First-principles data

Within r²SCAN, Mn5Ge (P21/m) is found to have an incompressibility of 55 GPa.
the hafnium tantalum carbide HfTaC (#62) was studied in r²SCAN, where its incompressibility equals 213 GPa.
Within r2SCAN+U, infinite-layer SrCuO$_2$ (#123) is found to have an incompressibility of 123 GPa.
the indium aluminum selenide InAlSe$_3$ (#169) was studied in r2SCAN+rVV10, where its incompressibility equals 33 GPa.
Within r²SCAN, the barium strontium lead fluoride BaSr$_2$PbF$_8$ (#139) is found to have an incompressibility of 71 GPa.
the magnesium nickel phosphide Mg$_5$Ni$_9$P$_7$ (#174) was studied in r²SCAN, where its incompressibility equals 145 GPa.
Within r²SCAN, the scandium molybdenum oxide ScMoO$_4$ (#13) is found to have an incompressibility of 136 GPa.
Within r²SCAN, YIrCd2 (Cmcm) is found to have an incompressibility of 93 GPa.
NiRhSn4 (P4/mmm) was studied in r²SCAN, where its incompressibility equals 103 GPa.
intermetallic BaSn$_2$Bi (#8) was studied in r²SCAN, where its incompressibility equals 29 GPa.
Within r²SCAN, the scandium titanium phosphide ScTiP (#62) is found to have an incompressibility of 126 GPa.
Within r2SCAN+rVV10, the mercury cadmium molybdenum telluride Hg$_3$Cd$_8$MoTe$_{12}$ (#1) is found to have an incompressibility of 42 GPa.
Within r²SCAN, Ti$_8$GeSi$_7$ (#2) is found to have an incompressibility of 152 GPa.
Within r2SCAN+rVV10, Li4Ba3Sn8 (C2/m) is found to have an incompressibility of 35 GPa.
Within GGA-PBEsol, the tantalum vanadium silicide Ta$_3$V$_7$Si$_6$ (#189) is found to have an incompressibility of 210 GPa.
intermetallic Cu$_2$Ag (#139) was studied in r²SCAN, where its incompressibility equals 133 GPa.
La3Ir2B2N3 (I4/mmm) was studied in GGA-PBEsol, where its incompressibility equals 180 GPa.
Within r²SCAN, scheelite-type HoVO$_4$ is found to have an incompressibility of 164 GPa. Experimentally, it has a bulk modulus of 160 GPa (powder, high-pressure XRD in argon).
Within r2SCAN+rVV10, intermetallic Ba$_2$PtSn$_6$ (#164) is found to have an incompressibility of 38 GPa.
Within r²SCAN, intermetallic CaCd$_2$ (#74) is found to have an incompressibility of 42 GPa.
Within r²SCAN, Ag16Hg8PtGe7O32 (P1) is found to have an incompressibility of 54 GPa.
Within r²SCAN, the calcium nickel palladium oxide CaNiPd$_3$O$_8$ (#166) is found to have an incompressibility of 86 GPa.
Within r2SCAN+rVV10, the cadmium arsenide CdAs$_4$ (#14) is found to have an incompressibility of 55 GPa.
intermetallic RuRh$_2$ (#38) was studied in r²SCAN, where its incompressibility equals 299 GPa.